Relaxed structures from a DFT study of Sc on Ga's site in GaP (F-43m)

They can include metastable forms and reference structures, such as a clean host or a free molecule. Learned potentials proposed many of the starting structures, and made any amorphous part.

A periodic cell (Ga26P27Sc, charge +2), relaxed in DD-RSH-CAM:
54
Lattice="-8.178 0 8.178 0 8.178 8.178 -8.178 8.178 0" pbc="T T T"
Ga -2.757 2.74 0.028
Ga -5.585 8.061 2.512
Ga -2.793 0.061 2.792
Ga -5.419 2.782 2.777
Ga -0.216 3.017 3.004
P -4.02 4.136 4.122
P -6.819 6.8 4.079
P -9.491 9.531 4.139
Ga -5.291 0.122 5.41
Ga -10.875 5.455 5.458
Ga -5.427 5.467 5.463
Ga -8.105 8.17 5.49
Ga -5.442 10.878 5.489
Ga -10.781 11.052 5.491
P -6.825 4.077 6.789
P -9.496 6.807 6.806
P -4.072 6.847 6.844
P -12.086 9.605 6.791
P -6.805 9.565 6.859
P -9.454 12.429 6.952
Sc -0.776 7.467 7.592
Ga -5.583 2.512 8.031
Ga -8.114 5.478 8.166
Ga -10.8 8.191 8.179
Ga -5.436 8.207 8.215
Ga -8.113 10.953 8.245
Ga -13.467 5.41 8.293
Ga -11.106 13.527 8.313
P -15.096 8.727 8.715
P -9.505 4.116 9.51
P -12.492 12.084 9.529
P -12.104 6.813 9.582
P -6.813 6.848 9.557
P -9.506 9.586 9.562
P -4.101 9.585 9.582
P -6.772 12.327 9.599
P -9.762 14.851 9.76
Ga -5.455 5.482 10.88
Ga -8.121 8.255 10.925
Ga -10.963 10.89 10.877
Ga -10.801 5.486 10.991
Ga -8.21 13.588 10.974
P -12.48 9.54 12.084
P -6.771 9.59 12.309
P -9.601 12.223 12.256
P -12.269 14.977 12.289
P -9.492 6.947 12.355
P -14.934 12.365 12.376
Ga -11.088 8.311 13.516
Ga -8.209 10.93 13.602
Ga -8.109 5.572 13.68
P -9.694 9.647 14.878
P -12.251 12.274 14.986
P -14.613 15.287 15.288

A periodic cell (Ga26P27Sc, charge -2), relaxed in DD-RSH-CAM with forces of up to 0.14 eV/Å left:
54
Lattice="-8.178 0 8.178 0 8.178 8.178 -8.178 8.178 0" pbc="T T T"
Ga -8.184 5.451 2.731
Ga -5.462 8.169 2.735
P -4.09 4.098 4.09
P -6.823 6.815 4.097
P -9.539 9.545 4.086
Ga -8.184 2.739 5.444
Ga -8.179 13.616 5.445
Ga -5.454 5.465 5.466
Ga -8.177 8.182 5.456
Ga -2.724 8.161 5.455
Ga -10.905 10.896 5.458
P -6.811 4.087 6.812
P -9.546 6.812 6.815
P -4.083 6.814 6.832
P -12.28 9.546 6.817
P -6.799 9.551 6.806
P -9.533 12.269 6.819
Sc -8.171 0.029 8.141
Ga -8.177 5.444 8.181
Ga -10.908 8.183 8.179
Ga -5.449 8.181 8.183
Ga -13.626 10.915 8.2
Ga -8.174 10.896 8.182
Ga -10.887 13.629 8.198
Ga -5.469 13.627 8.172
P -9.549 4.091 9.548
P -12.279 6.821 9.527
P -6.81 6.814 9.548
P -4.072 9.54 9.544
P -12.265 12.27 9.537
P -6.819 12.274 9.544
P -14.926 9.608 9.619
P -9.553 9.553 9.553
P -9.561 14.941 9.579
Ga -10.908 5.47 10.894
Ga -8.177 8.186 10.906
Ga -16.351 10.91 10.909
Ga -10.918 10.911 10.929
Ga -5.451 10.892 10.901
Ga -13.625 13.614 10.909
Ga -10.89 16.328 10.903
P -9.534 6.814 12.261
P -12.265 9.522 12.272
P -6.812 9.545 12.277
P -15.002 12.265 12.257
P -9.534 12.271 12.269
P -12.257 15.003 12.262
Ga -13.614 10.915 13.614
Ga -10.909 13.609 13.629
Ga -13.62 16.334 13.621
P -9.629 9.63 14.903
P -14.946 14.921 14.921
P -12.268 12.273 15.005
Ga -10.914 10.916 16.348
